Computed values

According to r2SCAN+U, TlBiCu4W2O12 (space group P212121) has a largest local moment of 0.67 Bohr magnetons, a J_s of 0.00 T and a lowest energy among non-FM spin configurations, referenced to FM of -5 meV per magnetic atom. At the PBEsol level, tetragonal Pb5InTe4 (space group #139) shows a smallest principal plasma frequency of 3.88 eV, a largest principal value of the plasma frequency tensor of 5.16 eV, a plasma frequency ω_p along a of 3.88 eV, a b-axis plasma energy ħω_p of 3.88 eV, a Drude plasma frequency for E ∥ c of 5.16 eV and a √⟨v_F²⟩ of 8.28 10⁵ m/s. At the Boltzmann transport at a constant relaxation time (r2SCAN's bands fitted to HSE06's, with spin-orbit coupling) level, tetragonal CaPbSnTe3 (space group #107) (temperature: 600, bands: hse06) shows an intrinsic (undoped) thermoelectric power at 600 K of -29 uV/K. At the r2SCAN level, monoclinic LaN2 (space group #15) shows a line resistivity at 8 nm linewidth and 300 K (square cross-section, r2SCAN) of 32.1 micro-ohm cm. At the an independent-particle absorption spectrum (r2SCAN+U, shifted to HSE06's gap) level, Ni5Ti3O12 (space group R3) (gap: HSE06, wavelength: 589, thickness: 200) shows a theoretical optical absorption edge minus bandgap of 0.03 eV, an index of refraction n for 589 nm light of 3.13 and a Δn(589 nm) of 0.022. According to r2SCAN+U, monoclinic Cu3Co2AlO6 (space group #12) has a bulk modulus B_0 of 195 GPa. At the r2SCAN+rVV10 level, the (10-10) surface of Nd5Bi3 (space group P63/mcm) shows a specific surface energy of 1.0 J m-2. At the r2SCAN level, monoclinic GdBO3 (space group #15) shows a bulk modulus B_0 of 171 GPa. In the lab, GdBO3 (monoclinic pseudo-vaterite, C2/c) shows a bulk modulus of 170 GPa (nanostructure, 300 K, synchrotron powder XRD in diamond anvil cell).